| Crystal | Space group | Case | Method | Result | measured |
|---|---|---|---|---|---|
| TiNbC2 | R-3m | (10-10) surface, 4.5 Å film | DFT-PBE | WF 4.16 eV | - |
| AgCu2Cl3 | I-4m2 | (100) surface, 3.8 Å film | PET-OMAD-S (machine-learned potential) | surface formation energy 0.11 J/m^2 | - |
| ZnSnO3 | C2/m | (100) surface, 19.0 Å film | PBE+D3 | theoretical minimum vertical band gap 0.493 eV | bulk ZnSnO3 (R-3): band gap = 3.7 eV (powder, optical absorption) |
| wurtzite HgSe(11-20) surface | - | 6.5 Å film | DFT-PBEsol | theoretical minimum vertical band gap 1.101 eV | bulk HgSe (F-43m): band gap = 0.0 eV (zero-gap material) |
| LiTaO3 | R-3c | - | MACE-MPA-0 (machine-learned potential) | atomic volume 11.0 Å³/atom | LiTaO3 (R3c): volume = 10.57 Å³/atom (293 K, diffraction) |
| CuPt-type GaAs$_{0.5}$Sb$_{0.5}$ | - | Si on the Ga site ($\mathrm{Si_{Ga}}$) (next to 1 As and 3 Sb), 1 in 14 | DFT-PBE | a 4.248 angstrom; c lattice constant 20.72 angstrom; average nearest-neighbor distance at the 4-coordinate dopant site 2.557 angstrom; ΔV$_{atom}$/V$_{atom}$ 0.477 % | - |
| HfY$_{2}$O$_{5}$(001) surface | Cmcm | 16.3 Å film | DFT-PBE | ionization potential (IP) 4.36 eV | - |
| rhombohedral TiBaO$_{3}$ | - | - | DFT-PBE | static dielectric constant κ 31.8 | static permittivity = 500 (trigonal perovskite, 173 to 203 K, approximate, below 100 MHz) |
| GeSi5 | Imm2 | (100) surface, 3.9 Å film, hydrogen-capped | HSEsol | theoretical band gap E$_{g}$ 2.84 eV | - |
| In$_{3}$Se$_{2}$S | - | 2D sheet | DFT-PBE | formation enthalpy -0.52 eV atom⁻¹ | - |
| Ga$_{2}$AlIn$_{3}$P$_{2}$As$_{4}$ | C222 | - | MACE-MPA-0 (machine-learned potential) | formation enthalpy -0.31 eV atom⁻¹ | - |
| AlNaGe(100) surface | P4/nmm | 6.2 Å film | DFT (r2SCAN) | mean NN distance 2.728 angstrom; vertical distance between the film's topmost and bottommost nuclei 4.537 angstrom; shortest nearest-neighbor distance 2.468 angstrom | - |